DFT results

LiZrRhGe in F-43m
functional: HSE06 hybrid DFT
V/N: 15 Å^3/atom

Ga2AlSb3 in I-4m2
functional: WC
V/N: 29 Å^3/atom

8H-zinc(II) sulfide, -3.6% (10-10) biaxial strain
functional: r²SCAN+D3(BJ)
V/N: 18 Å^3/atom
measured: unstrained ZnS (8-layer polytype, P63mc): volume 19.71 Å³/atom (diffraction)

KTlBa2Br6 in R3
functional: DFT (PBEsol)
V/N: 41 Å^3/atom

Ca4Pt in Pm-3m
functional: HSE06 hybrid DFT
V/N: 37 Å^3/atom

Zn2Si2PAs3 in C2, +1% (001) biaxial strain
functional: DFT-LDA
V/N: 20 Å^3/atom

FeGa2Si in P6_3/mmc, -1.2% (0001) biaxial strain
functional: DFT (PBEsol)
V/N: 13 Å^3/atom

Hg2CdTe3 in Imm2
functional: Stillinger-Weber (force field)
V/N: 34 Å^3/atom

ZnLaNi2As2 in P-3m1
functional: r2SCAN meta-GGA
V/N: 17 Å^3/atom

Ruddlesden-Popper Sr2TiO4 in I4/mmm, +1% biaxial strain in the (110) plane
functional: SCAN+rVV10
V/N: 14 Å^3/atom
measured: unstrained Sr2TiO4 (I4/mmm): volume 13.58 Å³/atom (diffraction)

Mg4IrRhGe2 in P-6m2
functional: HISS
V/N: 17 Å^3/atom

millerite (nickel sulphide)
functional: DFT (PBEsol)
V/N: 13 Å^3/atom
measured: volume 14.02 Å³/atom (diffraction)